Formula	Space group	Method	Result	measured
MgGaAt$_5$	C2/m, no. 12	r²SCAN+rVV10	ΔE$_f$ -0.53 eV atom⁻¹	-
AlB2-type MnB2	P6/mmm	DFT-r2SCAN	compression modulus 196 GPa	bulk modulus = 169.9 GPa (powder, X-ray diffraction in a diamond anvil cell)